According to PBEsol+D3, Hg3MgS4 (space group R3m, no. 160) (+2% uniaxial strain along [1-100], other dimensions held) has a computed lowest direct bandgap of 0.167 eV.

According to r2SCANh, Mg3Cd3S2Te4 (space group P3m1, no. 156) has a computed lowest direct bandgap of 1.406 eV.

At the B3LYP level, InGe3O6H3 (space group R3m, no. 160) shows a computed lowest direct bandgap of 3.988 eV.

At the r2SCANh level, cesium sodium scandium chloride double perovskite (on the lattice of Cs2NaTbCl6) shows a computed lowest direct bandgap of 5.254 eV.

At the HSE06 hybrid DFT level, BaSeF6 (space group C2, no. 5) (on the lattice of BaSF6) shows a computed lowest direct bandgap of 6.264 eV and a median optical transition energy E_med of 11.61 eV.

At the HSE06+D3 level, C4Br4S3 (space group P-1, no. 2) (+1.5% biaxial strain in the (010) plane, other dimensions held) shows a computed lowest direct bandgap of 2.805 eV.

At the HSE06 hybrid DFT level, YScO3 (yttrium orthoscandate) (space group Pnma, no. 62) (-3% uniaxial strain along [001], other dimensions held) shows a computed lowest direct bandgap of 6.468 eV and a median optical transition energy E_med of 10.51 eV.

At the HSE06 hybrid DFT level, TiSSe4O12 (space group P-1, no. 2) shows a computed lowest direct bandgap of 2.786 eV.

At the r2SCAN meta-GGA level, CsBrF2 (space group P63/mmc) (on the lattice of CsIF2) shows a computed lowest direct bandgap of 3.564 eV.

As measured, Xe (solid, Fm-3m) at ambient pressure has a band gap of 9.32 eV (4.2 K, exciton absorption series limit). At the r2SCAN+rVV10 level, Xe (space group Fm-3m) (at 4 GPa) shows a computed lowest direct bandgap of 7.240 eV.

At the DFT (PBEsol) level, Zn4CdMgO6 (space group P3, no. 143) shows a computed lowest direct bandgap of 0.834 eV.

According to DD-RSH-CAM, GaVO4 (gallium orthovanadate) (space group Cmcm, no. 63) (+1.5% uniaxial strain along [100], other dimensions held) has a computed lowest direct bandgap of 6.494 eV.

At the HSE06 hybrid DFT level, Na2O (sodium monoxide) (space group R-3m, no. 166) shows a computed lowest direct bandgap of 2.233 eV.

According to DFT (PBEsol), RaLi2GeSe4 (space group I-42m, no. 121) (-2.4% uniaxial strain along [100], other dimensions held) has a computed lowest direct bandgap of 1.274 eV.

As measured, unstrained ZnAg2SiS4 (monoclinic, Pc) has a band gap of 3.28 eV (direct). According to B3PW91, wurtzite-kesterite ZnAg2SiS4 (+1.5% uniaxial strain along [001], other dimensions held) has a computed lowest direct bandgap of 3.324 eV.

At the HSE06+D3(BJ) level, MoWAs2Br2 (space group P3m1, no. 156) (-2% biaxial strain in the (0001) plane) shows a computed lowest direct bandgap of 1.560 eV.

As measured, unstrained AgInSe2 (I-42d) has a band gap of 1.18 eV. At the HSE06 hybrid DFT level, chalcopyrite AgInSe2 (space group I-42d) (+1% biaxial strain in the (110) plane) shows a computed lowest direct bandgap of 0.978 eV, an energy difference ΔE with respect to the unstrained lattice of 1.287 meV atom⁻¹ and a mean in-plane stress (negative in compression) of 0.731 GPa.

According to DD-r2SCANH, TiHfPb2O6 (space group P4/mmm, no. 123) has a computed lowest direct bandgap of 2.969 eV.

According to HSE06+D3(BJ), C8H8Br4 (space group P2_1/c, no. 14) (at 1 GPa) has a computed lowest direct bandgap of 4.543 eV and a harmonic mean of the directional hole effective masses of 1.325 m₀.

At the HSE06+D3(BJ) level, ZrSSe (space group Pmn2_1, no. 31) shows a computed lowest direct bandgap of 1.183 eV and a harmonic mean of the directional hole effective masses of 0.513 m₀.

According to evGW0@r2SCAN, PbBeMgGeAs4 (space group C2, no. 5) (on the lattice of MgBeSnPbAs4) (remark: doubtful) has a computed lowest direct bandgap of 0.503 eV.

Measurements on unstrained GaSe (R3m) find a band gap of 2.0 eV. According to DFT-LDA, gamma-gallium monoselenide (space group R3m, no. 160) (+1.6% uniaxial strain along [1-100]) has a computed lowest direct bandgap of 0.552 eV.

According to r2SCAN meta-GGA, C5FeS5 (space group C2/c, no. 15) (at 2 GPa) has a computed lowest direct bandgap of 1.964 eV.

At the r2SCAN+rVV10+SOC level, Pb4Cd2O4BrCl3 (space group P1) (+1.5% biaxial strain in the (010) plane, other dimensions held) shows a computed lowest direct bandgap of 2.666 eV.

According to DD-PBE0, C22H18O2 (space group P-1) (at 1 GPa) has a computed lowest direct bandgap of 4.239 eV.

According to optB88-vdW, Pb2S3 (space group P2_1/c, no. 14) (at 2 GPa) has a computed lowest direct bandgap of 1.220 eV.

At the r2SCAN meta-GGA level, ScGaWO6 (space group P-31c) shows a computed lowest direct bandgap of 3.148 eV.

At the GW (G0W0 from r2SCAN) level, In2K3Br5 (space group I4/mmm, no. 139) shows a computed lowest direct bandgap of 3.139 eV.

Experiment gives TaBiBa2O6 (R-3) a band gap of 3.2 eV (film, 40 nm, optical absorption). According to mTASK, rhombohedral double perovskite TaBiBa2O6 (+2.4% shear strain between [1-100] and [0001]) has a computed lowest direct bandgap of 3.552 eV.

At the M06-SX level, Pb2KRbP2 (space group P3m1, no. 156) shows a computed lowest direct bandgap of 1.030 eV.

At the r2SCAN0 level, SiGeC2 (space group P3m1) (at 2 GPa) shows a computed lowest direct bandgap of 5.310 eV.

In experiments on unstrained TeO2 (alpha-TeO2 (paratellurite), P41212), the smallest direct gap is 3.79 eV (powder, diffuse reflectance spectroscopy). At the HSE06 hybrid DFT level, α-tellurium(IV) oxide (space group P4_12_12, no. 92) (+2% uniaxial strain along [001], other dimensions held) shows a computed lowest direct bandgap of 4.214 eV.